- LiAuTe (Fddd): PET-OMAD-S (machine-learned potential) (remark: without LO-TO splitting) highest optical phonon frequency at Γ 315 cm⁻¹
- NaSb₃O₉ (P6/mmm): PET-OMAD-S (machine-learned potential) (remark: without LO-TO splitting) highest optical phonon frequency at Γ 780 cm⁻¹
- LiGaS₂ (lithium thiogallate) (Pmmm), at the lattice parameters of LiAlS₂: PBEsol (remark: without LO-TO splitting) highest optical phonon frequency at Γ 361 cm⁻¹
- SiGe5Sb8 (Pm): PET-OMat-S (machine-learned potential) (remark: without LO-TO splitting) highest optical phonon frequency at Γ 339 cm⁻¹
- W₃AlC₂ (P6₃/mmc): PET-OMat-S (machine-learned potential) (remark: without LO-TO splitting) highest optical phonon frequency at Γ 640 cm⁻¹
- TiO2-II (Pbcn): PBEsol (remark: without LO-TO splitting) highest optical phonon frequency at Γ 805 cm⁻¹ [measured: TiO2 (P42/mnm): highest zone-centre phonon = 828 cm⁻¹ (300 K, polarised Raman)]
- Co₂Ru₃Si₁₀ (I4/mmm): SevenNet-l3i5 (machine-learned potential) (remark: doubtful: it relaxed to a cell whose proportions differ from the given one's by over 8%; without LO-TO splitting) highest optical phonon frequency at Γ 414 cm⁻¹
- Sr₂CaMoO₆ (Fm3̄m): PBEsol (remark: without LO-TO splitting) highest optical phonon frequency at Γ 845 cm⁻¹